When HfZr3O8 (P-4m2) (+2.25% biaxial strain in the (100) plane) is calculated with PET-OMat-S (machine-learned potential), the average volume per atom is 11.8 Å³ per atom. When Cs3Mn8O17 (C2/m, #12) is calculated with PBE+U, the average volume per atom is 13.6 Å³ per atom. When HfZrSn2S8 (C2/m, #12) is calculated with MACE-MPA-0+D3(BJ) (machine-learned potential) (remark: without LO-TO splitting), the maximum zone-center phonon frequency (no LO-TO splitting) is 333 1/cm. When HfSnS4 (P-4m2) is calculated with revTPSS, the calculated band gap E_g is 0.00 eV. We ran DFT (PBE) on InGaAsSb (R3m, #160) (-1.5% equibiaxial strain in (0001)) and found that its average volume per atom is 29.4 Å³ per atom. We ran DFT (PBE) on CdZn3O4 (Cm) and found that its d_min(Zn–first shell) is 1.976 Å and its maximum first-shell Zn–neighbour separation r_max is 2.064 Å. We ran r2SCAN meta-GGA on a sheet of CdTeMoO6 (+3% uniaxial strain in its plane, at right angles to a shortest lattice vector, other dimensions held) and found that its E_vac − E_VBM is 8.38 eV. When Tl2SnCl6 (Fm-3m, #225) is calculated with DFT (PBE), the lowest q = 0 optical phonon frequency ν_opt (minus sign if imaginary) is -35.53 1/cm, the one-third of the trace of the high-frequency dielectric tensor is 3.523, the isotropically averaged refractive index n(λ → ∞) is 1.877 and the refractive index difference n_e − n_o is 0.000. Experiment gives it a refractive index of 1.886 (powder, at 589 nm, grain immersion in white light). When B2 PtAl (Pm-3m, #221) is calculated with PET-OMat-S (machine-learned potential) (remark: without LO-TO splitting), the maximum zone-center phonon frequency (no LO-TO splitting) is 209 1/cm. We ran AM05 on Mn3InC (Pm-3m) (spins ferromagnetic) and found that its total magnetic moment per atom is 0.88 μB/atom. When ordered InSb0.5As0.5 (P-4m2, #115) is calculated with r2SCAN meta-GGA, the Hill shear modulus is 24.21 GPa, the E_VRH is 62.41 GPa, the C11 is 86.20 GPa, the C12 is 24.08 GPa, the C13 is 38.41 GPa and the C33 is 69.80 GPa. We ran DFT (PBEsol) on GaSb (F-43m) (on the lattice of InSb) and found that its aggregate compressional wave velocity V_P is 3.203 km/s, its v_t (polycrystal) is 2.206 km/s and its θ_D from elastic constants is 219.2 K. Experimentally, unstrained GaSb (zincblende, F-43m) has a Debye temperature of 266 K (300 K). When VNiCu (Imm2, #44) is calculated with DFT (PBEsol), the formation energy is -0.09 eV atom⁻¹. We ran DFT (PBE) on TiCo2Pd (P4mm, #99) and found that its formation energy is -0.17 eV atom⁻¹. We ran vdW-DF-C09 on GaAlS3 (C2/m, #12) and found that its calculated band gap E_g is 1.35 eV. We ran GLLB-SC on Hf2ZrS6 (C2/m) (+1% biaxial strain in the (001) plane) (remark: doubtful) and found that its electron effective mass is 0.71 m0. When AgTiV2O6 (Cm, #8) is calculated with DFT (PBEsol), the average volume per atom is 13.4 Å³ per atom. When Zn2GaAl3O8 (R-3m, #166) is calculated with DFT (PBE), the formation energy is -2.40 eV atom⁻¹. We ran PET-OMat-S (machine-learned potential) on TaMo2 (I4/mmm) and found that its average volume per atom is 16.5 Å³ per atom. When MnIr3 (P6_3/mmc, #194) is calculated with DFT (PBE) (remark: not the ground state), the total magnetic moment per atom is 0.42 μB/atom. We ran DFT (PBEsol) on ZrPdSi2 (Pmn21) (+1% uniaxial strain along [001]) and found that its maximum first-shell Si–neighbour separation r_max is 2.924 Å and its average transverse strain is -0.271 %. When Ga6Sb5As (P3m1, #156) is calculated with MACE-MPA-0 (machine-learned potential), the average volume per atom is 28.8 Å³ per atom. When a free-standing 2D crystal of ZrS2 (isotropic in-plane strain of +1.5%) is calculated with HSEsol, the calculated band gap E_g is 2.19 eV. We ran DFT (PBEsol) on Mg4Se3Te (Cm) (-3% biaxial strain in the (001) plane) and found that its maximum first-shell Mg–neighbour separation r_max is 2.733 Å and its lattice strain Δd/d_0 of the (001) planes is 3.274 %. When Hf2Nb3N5 (R-3m, #166) (at 10 gigapascals) is calculated with r2SCAN meta-GGA, the average volume per atom is 10.8 Å³ per atom. We ran DFT-LDA on Ge11Si (P3m1, #156) (remark: doubtful) and found that its electron effective mass is 0.06 m0. When TiWN (Cm, #8) (-2.25% equibiaxial strain in (001)) is calculated with r2SCAN meta-GGA, the average volume per atom is 11.8 Å³ per atom. When ordered Ba0.5Sr0.5O (R-3m, #166) is calculated with r2SCAN meta-GGA, the electron effective mass is 0.52 m0. When LuWAs3 (R-3c) (at 4 GPa) is calculated with WC, the calculated band gap E_g is 0.00 eV. When AuLi2AsTe4 (P-42m, #111) (-1.6% equibiaxial strain in (110)) is calculated with PBE+D4, the average volume per atom is 29.1 Å³ per atom. We ran r2SCAN meta-GGA on ThNi2Ge2 (I4/mmm) (+1.5% biaxial strain in the (001) plane, other dimensions held) (remark: without LO-TO splitting) and found that its maximum zone-center phonon frequency (no LO-TO splitting) is 234 1/cm. When Au2CuCl3 (P-3m1, #164) is calculated with PET-OMat-S (machine-learned potential), the average volume per atom is 19.6 Å³ per atom.